Task: estimate the DFT-PBEsol result for cubic CsCdCl3 [Pm-3m].
Answer: atomic volume 28.1 Å³ per atom
When it is measured, the volume is 28.12 Å³/atom (diffraction).